DFT results

1. ordered PbS$_{0.5}$Se$_{0.5}$ (R-3m): HSE03 calculated largest energy gap near the Fermi level 0.802 eV, calculated ε(lowest unoccupied) − ε(highest occupied) 0.802 eV; vs measured: PbS0.5Se0.5 (alloy, Fm-3m): band gap 0.33 eV (300 K)